First-principles data

compound, space group, case, method, remark, calculated energy band gap [eV], measured
tetragonal Ba4GeP, P4/mmm, -, HSE, -, 0.00, -
hexagonal Cu6InSn, P-6m2, 1 + 1 superlattice, HSE, -, 0.00, -
tetragonal Ag2CdPdY4, P4/nmm, 2 + 2 superlattice, TM, -, 0.00, -
Pb2SeS, P4/mmm, 3 + 3 superlattice, LDA, doubtful: the gap is so narrow that the bands may be crossed or inverted, 0.10, "PbS0.5Se0.5 (alloy, Fm-3m): band gap = 0.33 eV (300 K)"
hexagonal FeHf3Se2Zr3, P-62m, 1 + 1 superlattice, HSE, -, 0.00, -
LiCo2Si, Fm-3m, -, HSE12s, -, 0.00, -
CuHg2BSe2S2, P-4, 2 + 2 superlattice, HSE, -, 0.98, -
chalcopyrite zinc silicon arsenide, -, -, r²SCAN, -, 1.43, "band gap = 1.7 eV (chalcopyrite, 298 K)"
tetragonal ordered Sc0.5In0.5N, P-421m, 2 + 2 superlattice, GW (G₀W₀@HSE06), -, 2.78, -
trigonal AlSnTi6, P-3m1, 2 + 2 superlattice, GGA-PBEsol, -, 0.00, -
cubic Cr6CuPt, Pm-3, 1 + 1 superlattice, OFR2, -, 0.00, -
tetragonal GeSiY, I-4m2, 1 + 1 superlattice, HSE12s, -, 0.00, -
rhombohedral AuCO3, R-3c, -, r²SCAN, -, 0.00, -
orthorhombic Ca2Pt2Zn, Immm, -, HSE, -, 0.00, -
XA-type CoFe2Si, -, -, OFR2, -, 0.00, -
In2Ga2AsPSb2, P2, 2 + 2 superlattice, HSE12, -, 0.62, -
tetragonal MnNiS2, P-4m2, -, HSE, -, 0.00, -
cubic LaAlO3, Pm-3m, -, LDA, -, 3.49, LaAlO3 (amorphous): band gap = 5.6 eV
monoclinic CdHgMg4S2SeTe3, Cm, 1 + 1 superlattice, GGA-PBEsol, "doubtful: the cells may differ in a second way, such as a distortion that only some of them made, so their differences needn't come from the stated change", 0.61, -
orthorhombic La2O2STe, Aem2, 2 + 2 superlattice, LAK, -, 0.55, -
cubic triiron aluminide, Pm-3n, -, r²SCAN, -, 0.00, "Fe3Al (Fm-3m): band gap = 0 eV (metallic, no gap)"
monoclinic ordered Mo0.75W0.25Te0.5S0.5Se, Pm, 2 + 2 superlattice, r2SCANh, -, 1.05, -
trigonal OTi6, P-31m, -, r²SCAN, -, 0.00, -
tetragonal MgSe2Sn, P4/mmm, 1 + 1 superlattice, HSE, -, 0.00, -